First-principles data

Q: What does HSE06 give for RhZn₁₆Si₁₅O₄₈ (P1)?
A: The calculated band gap Eg is 2.37 eV.

Q: What does DD-r²SCANH with spin-orbit coupling give for Cu2SiS3 (Cc)?
A: The calculated band gap Eg is 2.36 eV.
In experiments on it, the band gap is 2.56 eV (powder).